Computed values

1. Ga8Se7S (P3m1), -2.4% biaxial strain in the (0001) plane: PBE+D3(BJ) (remark: doubtful) energy relative to the unstrained structure 10.86 meV/atom
2. FeTeS (#14), uniaxial ε_[010] = +2%, ε$_{⊥}$ = 0: DFT (PBE) mean NN distance 2.394 Å, shortest center-to-vertex distance in the Te coordination polyhedron 2.477 Å, first-shell Te bond distance (max.) 2.751 Å
3. Mg$_{2}$RbCsF$_{6}$ (#187): PET-MAD-S 1.6+D3(BJ) (machine-learned potential) compression modulus 33 GPa
4. fluorite-type NiSi$_{2}$: r2SCAN meta-GGA V/N 13.0 Å^3/atom [experiment: volume 13.17 Å³/atom (diffraction)]
5. In$_{7}$Au$_{4}$Sb (#38), pressurized to 4 GPa: DFT-LDA V/N 22.0 Å^3/atom
6. chalcopyrite ZnSiAs$_{2}$: DFT (PBEsol) hole effective mass m$_{h}$* harmonically averaged over directions 0.152 m_e
7. NbS$_{2}$ (#164): rev-vdW-DF2 N(E) within ~0.2 eV of E$_{F}$ 0.574 states/eV per atom, Fermi velocity averaged over the Fermi surface 4.590 10⁵ m/s, arithmetic mean of the Voigt and Reuss shear moduli 35.37 GPa, Young's modulus (Voigt–Reuss–Hill average) 85.53 GPa, second-order elastic constant C$_{11}$ 165.2 GPa, second-order elastic constant C$_{12}$ 33.84 GPa
8. Al$_{4}$In$_{2}$N$_{5}$P (#156), +1% biaxial strain parallel to (0001), zero out-of-plane strain: DFT (PBEsol) mean NN distance 1.965 Å, shortest center-to-vertex distance in the Al coordination polyhedron 1.873 Å, first-shell Al bond distance (max.) 2.028 Å
9. Sn$_{2}$Cu$_{3}$Ni$_{3}$ (#25), ε_[001] = +1.2%, uniaxial: DFT (PBE) N(E) within ~0.2 eV of E$_{F}$ 0.559 states/eV per atom, energy relative to the unstrained structure 0.539 meV/atom, longitudinal stress in uniaxial tension (+) or compression (−) 1.084 GPa
10. AlScO$_{3}$ (#146), -1% biaxial strain parallel to (0001): DFT-LDA (remark: doubtful: the k-points may have missed a band edge, or a crossing of bands) average electron effective mass 2.56 m_e
11. Ge$_{5}$SiN$_{8}$ (#216): HSE06@PBE computed electronic band gap 3.04 eV
12. c-Na$_{3}$PS$_{4}$: HSE06@PBE computed electronic band gap 3.34 eV [experiment: Na3PS4 (P-421c): band gap 4.05 eV (powder, UV-vis diffuse reflectance)]
13. Zn6SSe4Te (P3m1): PET-OMat-S (machine-learned potential) lowest optical phonon frequency at Γ (imaginary shown as negative) 30.19 1/cm
14. Co$_{3}$Ti$_{3}$GeSi$_{2}$ (#174): revTPSS N(E) within ~0.2 eV of E$_{F}$ 0.719 states/eV per atom
15. InGaSe2 (P-6m2): PBE+D3(BJ) compression modulus 29 GPa
16. Fe6GaSn (P4/mmm), at 15 GPa: CHGNet 0.3.0 (machine-learned potential) V/N 11.5 Å^3/atom
17. GeSb$_{2}$STe$_{3}$, two-dimensional (2D) nanosheet, uniaxial ε = +0.8% along the shortest lattice translation: DFT (PBEsol) energy relative to the unstrained structure 0.289 meV/atom, uniaxial stress as force per unit width (positive for tension) 0.726 N/m
18. β-FeB: BLYP N(E) within ~0.2 eV of E$_{F}$ 0.809 states/eV per atom, spin polarization around the Fermi energy -75.64 %, largest atomic spin magnetic moment 1.184 μ_B [experiment: ordered moment 1.1 μB (for Fe, 4 K, magnetisation)]
19. SnSi5 (P3m1), on the lattice of GeSi5: PET-MAD-S 1.6 (machine-learned potential) second-order elastic constant C$_{44}$ 38.79 GPa
20. NbBiCa$_{2}$O$_{6}$ (#123): DFT (PBE) formation energy from the elements -2.22 eV/atom
21. sellaite (MgF$_{2}$): DFT (PBE) V/N 11.3 Å^3/atom [experiment: volume 10.88 Å³/atom (diffraction)]
22. Al$_{5}$Ta$_{3}$ (#47), +1% biaxial strain parallel to (001): DFT (PBEsol) N(E) within ~0.2 eV of E$_{F}$ 0.534 states/eV per atom
23. Ta$_{2}$O$_{5}$ (#139): revPBE (remark: doubtful: it includes the strain energy of another functional's geometry) energy per atom referenced to the Pmmn structure 108.1 meV/atom
24. Ir$_{2}$GdKSe$_{6}$ (#123), +2.4% biaxial strain parallel to (001): revPBE+U computed electronic band gap 0.00 eV
25. Al$_{5}$ScN$_{6}$ (#156): DFT (PBEsol) computed smallest valence-to-conduction band gap at the same k-point 2.988 eV
26. Ag$_{2}$Nb (#139), pressurized to 9 GPa: DFT (PBEsol) N(E) within ~0.2 eV of E$_{F}$ 0.647 states/eV per atom, Fermi velocity averaged over the Fermi surface 5.773 10⁵ m/s
27. Ta4NbC5 (P-6m2): DFT (PBE) (remark: doubtful: it includes the strain energy of another functional's geometry) formation energy from the elements -0.23 eV/atom
28. AgAlS2 (P3m1): r2SCAN meta-GGA hole effective mass m$_{h}$* harmonically averaged over directions 0.788 m_e
29. HfTa$_{3}$C$_{2}$ (#194): AM05 computed electronic band gap 0.00 eV
30. Pr2Ni2O5 (Pbam): PBE+U V/N 12.7 Å^3/atom
31. Mn$_{2}$O$_{3}$ (#63): DFT (PBEsol) V/N 10.6 Å^3/atom [experiment: Mn2O3 (Ia-3): volume 10.44 Å³/atom (diffraction)]
32. MoNbSe$_{4}$, two-dimensional (2D) nanosheet: DFT (PBEsol) E$_{vac}$ − E$_{F}$ 5.52 eV